Simulation summary

At the r2SCAN+rVV10 level, HgInGaSe$_{2}$ (P3m1) shows a magnetization M of 0.0 μ_B/atom.
At the r2SCAN+D4 level, AuSbTe (Pc) shows an E$_{form}$ of -0.1 eV per atom.
According to r²SCAN, AgGa(SeO$_{3}$)$_{2}$ (P-3m1) has a theoretical band gap of 2.9 eV.
At the r²SCAN level, monoclinic ZrO$_{2}$ shows a ρ$_{calc}$ of 5.78 g/cc, an energy above the convex hull of competing phases of -364 meV per atom and a cohesive energy of the solid of 7.53 eV per atom. Experiment gives ZrO2 (P21/c) a density of 5.89 g/cm³ (monoclinic, 298 K) and a cohesive energy of 7.63 eV per atom (monoclinic, atomization enthalpy at 298 K, thermochemical cycle).
According to r²SCAN, Cs$_{2}$ZnSb$_{4}$O$_{8}$ (P-4) has a ρ$_{calc}$ of 3.62 g/cc and a cohesive energy of the solid of 3.87 eV per atom.
At the r²SCAN level, Li2BaTe2 (I4/mmm) shows an atomic volume of 29 Å^3/atom.
At the r²SCAN level, LiCu2NbS4 (P-42m) shows a magnetization M of 0.0 μ_B/atom.
At the GGA-PBEsol level, Au5Cd (R32) shows a λ × mean-squared phonon energy of 25 meV² and an electron-phonon-coupling-weighted log-average phonon energy of 8.5 meV.
At the r²SCAN level, Tl$_{2}$HgBr$_{4}$ (P2$_{1}$) shows an ε$_{∞}$ of 4.52.
According to r2SCAN+rVV10, from the Fermi surface, Li$_{2}$PdPt (Pnma) has a mean plasma energy ħω_p of 6.39 eV.
According to r²SCAN, RbBrCl (I4/mmm) has an electronic contribution to the dielectric constant as entered in AMSET of 3.2, a valence-band deformation potential of 1.2 eV, an AMSET-calculated p-type mobility at 300 K along the axis with the second-highest mobility of 1 cm²/(V s), a relative contribution of polar optical phonons to hole scattering in the pure crystal at 300 K of 98 %, a hole conductivity σ$_{p}$ from AMSET (10¹⁹ holes/cm³, 300 K) of 3 S/cm and an AMSET-calculated mobility at 300 K for a hole concentration of 10¹⁹ cm⁻³ of 2 cm²/(V s).
According to r²SCAN, D022-TiGa$_{3}$ has an electron-phonon-coupling-weighted log-average phonon energy of 18.8 meV and a λ$_{ep}$⟨(ħω)²⟩ with the r²SCAN functional of 110 meV².
According to derived from HSE06 and from r2SCAN's bands fitted to HSE06's (with spin-orbit coupling), MgZnO$_{2}$ (Pmc2$_{1}$) (temperature: 300, bands: hse06, carriers: holes, doping: 19) has a theoretical E$_{g}$ (with SOC) of 3.84 eV. In the lab, Mg0.5Zn0.5O (alloy) shows a band gap of 4.5 eV (film).
At the HSE06, on the structure from r2SCAN+rVV10, of the electrons alone, at long wavelengths level, MoSe$_{2}$ (P31m) shows a n (HSE06) of 4.020 and a HSE06 birefringence of 1.766. Experimentally, MoSe2 (2H, P63/mmc) has a refractive index of 4.93 (at 590 nm, Kramers-Kronig reflectivity). Experimentally, MoSe2 (layered, uniaxial, P63/mmc) has a size of the birefringence of 1.44 (at 1550 nm, optically negative, spectroscopic ellipsometry).
At the a learned potential, quasi-harmonic to first order, on a structure that the potential relaxed and DFT didn't level, Nb5Co3B10 (C2/m) shows a direction-averaged linear CTE at 300 K (MLIP) of 5.6 10⁻⁶/K, a MLIP-predicted mean CLTE, 300 K to 1000 K of 7.1 10⁻⁶/K, an average Grüneisen parameter at 300 K from a machine-learning potential of 1.57 and a (∂P/∂T)_V at 300 K from a machine-learned interatomic potential of 4.75 MPa/K.
According to a calculation of effective masses (r2SCAN on HSE06's structure, without spin-orbit coupling), c-BN has a m$_{h}$* along the lightest direction of 0.62 m₀, a maximum eigenvalue of the hole effective-mass tensor of 0.62 m₀, a VB1–VB2 splitting at the VBM of 0.00 eV, a smallest r2SCAN-calculated vertical energy difference between the electron band and the next band near the CB edge of 4.88 eV and a minimum splitting between the top two valence bands near the VBM of 0.00 eV.
According to GGA-PBE, MgRh$_{6}$P$_{4}$ (P-6m2) (wavelength: 633, thickness: 10) has a C*$_{ab}$ of 2, a flat-surface absorptance averaged over the solar spectrum of 49 %, a luminous transmittance in daylight (10 nm film) of 25 %, a photon-energy span of the hyperbolic band of 0.00 eV, a reflectance difference between polarizations at 633 nm of 3 points and a volume-normalized absorption cross-section of a small spherical particle in water, averaged over λ = 400–700 nm of 12.0 μm² per μm³.
At the HSE level, SnSO$_{4}$ (Pnma) shows a magnetization M of 0.0 μ_B/atom.
At the r2SCAN+rVV10 level, AuI$_{2}$Cl (P-42$_{1}$m) shows a ρ$_{calc}$ of 6.12 g/cc and a cohesive energy of the solid of 2.18 eV per atom.
At the r²SCAN level, PtRuO$_{4}$ (Cmmm) shows an E$_{form}$ of -0.9 eV per atom.
At the rev-vdW-DF2 level, Li$_{2}$MgF$_{4}$ (Cmmm) shows a ρ$_{calc}$ of 2.60 g/cc and an energy above the convex hull of competing phases of 73 meV per atom.
At the HSE06+D3 level, NbO$_{2}$Br (P2$_{1}$/m) shows a theoretical direct gap E$_{g}$^dir of 2.87 eV, a ρ$_{calc}$ of 5.06 g/cc and an energy above the convex hull of competing phases of -17 meV per atom.
According to r²SCAN, YHSe (P6$_{3}$/mmc) (temperature: 300, carriers: holes, doping: 19) has an AMSET-calculated p-type mobility at 300 K along the axis with the second-highest mobility of 182 cm²/(V s), a relative contribution of polar optical phonons to hole scattering in the pure crystal at 300 K of 100 %, a polar optical phonon scattering rate of holes in the pure crystal at 300 K of 47.8 per ps, an AMSET-calculated mobility at 300 K for a hole concentration of 10¹⁹ cm⁻³ of 141 cm²/(V s), a hole conductivity σ$_{p}$ from AMSET (10¹⁹ holes/cm³, 300 K) of 226 S/cm and a dimensionless figure of merit at 300 K, optimized over hole concentration, for an assumed phonon thermal conductivity of 0.20.
According to r²SCAN, LaAuAl$_{3}$ (I4mm) has a ρ$_{calc}$ of 6.64 g/cc, an energy above the convex hull of competing phases of -49 meV per atom, a cohesive energy of the solid of 4.35 eV per atom and a density of states at the Fermi level of 0.24 per eV per atom.